Calculated properties

With LDA, we obtain for LiTlGeF₆ in No. 149 a theoretical Eg^dir of 4.814 eV.

Calculations on palladium monotelluride in No. 63 with PBEsol yield a λ of 0.317 and a mean free path of electrons at room temperature of 10.13 nm. As measured, PdTe (P63/mmc) has an electron–phonon coupling constant of 0.7 (polycrystal, by McMillan's formula, McMillan formula from Tc and a Debye temperature of 200 K).

With HSE06, we obtain for Sr₃Lu₂O₅Te in No. 123 (using the Sr₃Sc₂O₅Te cell parameters) an average nearest-neighbor distance ⟨dNN⟩ of 2.358 Å and a mean bond length between the Lu site and its 5 nearest neighbours of 2.085 Å.

With PET-OMat-S (machine-learned potential), we obtain for Cs₂ThIBr₅ in No. 8 a mean atomic volume of 44.3 A^3/atom.

Calculations on InGa3AsSb3 in R3m with PET-OMAD-S (machine-learned potential) yield a lowest optical phonon frequency at Γ (imaginary shown as negative) of 29.86 cm^-1.

With r²SCAN, we obtain for Pd₄SnBi in No. 216 (using the Ag₄SnBi cell parameters) a theoretical E_gap of 0.00 eV.

With LDA, we obtain for MgCaTe₂ in No. 123 (remark: without LO-TO splitting) a maximum zone-center phonon frequency (no LO-TO splitting) of 209 cm^-1.

Calculations on TiNb2Ni3 in P4/mmm with BEEF-vdW yield a density of electronic states g(E) within roughly 0.4 eV on either side of the Fermi level of 1.113 states/eV per atom.

With PBEsol, we obtain for lead diselenide in No. 140 (under 0.5 GPa pressure) a lowest optical phonon frequency at Γ (imaginary shown as negative) of -48.29 cm^-1.

With HISS, we obtain for Mn₆InGaC₂ in No. 225 (-2% strain applied along the [001] axis) a mean atomic volume of 14.8 A^3/atom.

Calculations on VAl in Pmma with LDA (remark: doubtful: it includes the strain energy of another functional's geometry) yield a ΔE relative to Cmmm of 14.56 meV atom⁻¹.

With HSE06, we obtain for FeB-type lanthanum monosilicide a density of electronic states g(E) within roughly 0.2 eV on either side of the Fermi level of 0.700 states/eV per atom.

Calculations on tantalum monophosphide in No. 189 with HSE06 yield a mean atomic volume of 17.7 A^3/atom.

Calculations on ZrPt₂O₆ in No. 162 with BLYP yield a CBM effective mass of 0.87 m_e.

Calculations on ScSe₂ in No. 12 with r²SCAN yield a mean atomic volume of 21.6 A^3/atom.

Calculations on Nb₆Pt₃CuNi₂ in No. 12 (under 10 GPa pressure) with r²SCAN yield an a-axis lattice constant of 9.638 Å, a length of lattice vector b of 5.423 Å, a c lattice constant of 6.733 Å, a calculated density of 12.50 g/cc, an average nearest-neighbor distance ⟨dNN⟩ of 2.703 Å and a shortest Ni–X distance (X in the first shell) of 2.698 Å.

Calculations on Ta₃VW₄ in No. 123 with PBEsol yield a bulk modulus K of 262 GPa.

Calculations on TiRh₃ in No. 194 with PBEsol yield a density of electronic states g(E) within roughly 0.2 eV on either side of the Fermi level of 0.846 states/eV per atom.

With r²SCAN+D3(BJ)+SOC, we obtain for WPtCu in P4/nmm an E_f of -0.14 eV atom⁻¹.

Calculations on Lu3HfPd4 in Cm (-0.8% uniaxial strain along [001]) with PBEsol (remark: without LO-TO splitting) yield a maximum zone-center phonon frequency (no LO-TO splitting) of 167 cm^-1.

Calculations on Ti2NbAu in P4/mmm (on the lattice of Zr2NbAu) with PBEsol (remark: doubtful; without LO-TO splitting) yield a maximum zone-center phonon frequency (no LO-TO splitting) of 207 cm^-1.

With HSE06, we obtain for In₃Al₂As₃Sb₂ in No. 160 a mean atomic volume of 28.8 A^3/atom.

Calculations on BaPtSn₂Si in No. 107 with HSE06 yield an E_f of -0.70 eV atom⁻¹.

With WC, we obtain for K4CdAs2 in R-3m a mean atomic volume of 37.6 A^3/atom. In experiments on it, the volume is 38.42 Å³/atom (diffraction).

With TASK, we obtain for Na₂InBiI₆ in No. 146 (remark: doubtful) a CBM effective mass of 0.79 m_e.

Calculations on SrPtO₃ in No. 74 ((100)-plane biaxial strain: +2%) with HLE17 yield a theoretical Eg^dir of 0.411 eV.

With r²SCAN+SOC, we obtain for Ga₇P₄Sb₃ in No. 160 (remark: doubtful: it includes the strain energy of another functional's geometry) an E_f of -0.31 eV atom⁻¹.

Calculations on 10H-SiC in P3m1 (-0.5% biaxial strain in the (10-10) plane) with LAK yield a theoretical E_gap of 2.78 eV. Experimentally, unstrained SiC (4H, P63mc) has a band gap of 3.23 eV (indirect).

Calculations on MnFeZn₄ in No. 123 with HSEsol yield a density of electronic states g(E) within roughly 0.2 eV on either side of the Fermi level of 0.252 states/eV per atom, a spin polarization near EF of -23.39 % and a maximum site-projected spin moment of 4.140 μB.

With PBEsol, we obtain for Na2ScAsS4 in P2/m a hole effective mass mh* harmonically averaged over directions of 0.414 m_e, a Voigt–Reuss–Hill shear modulus of 35.35 GPa, a Young's modulus (Voigt–Reuss–Hill average) of 87.22 GPa, a Voigt-Reuss-Hill Poisson ratio ν_VRH of 0.234 and a polycrystalline longitudinal sound velocity of 5.731 km/s.

Calculations on wurtzite CdSe in P63mc (-0.5% biaxial strain in the (10-10) plane) with PET-OMat-S (machine-learned potential) yield a direction-averaged lattice contribution to the thermal conductivity at room temperature of 8.431 W/mK, a κL (⊥ c, 300 K) of 8.312 W/mK, a κL along the c axis at room temperature of 8.670 W/mK and a κl,avg (300 K, no isotope scattering) of 8.620 W/mK. In experiments on CdSe (hexagonal, P63mc), the thermal conductivity is 6.9 W/(m K) (single crystal, along c, undoped). In experiments on unstrained CdSe (hexagonal, point group 6mm, P63mc), the thermal conductivity is 6.2 W/(m K) (single crystal, in the basal plane, 293 K). In experiments on unstrained CdSe (wurtzite, P63mc), the thermal conductivity is 0.09 W/(cm K), or 9 W/(m K) (300 K).

Calculations on Sr₂CaBN₃ in No. 123 with PBEsol yield a mean atomic volume of 16.1 A^3/atom.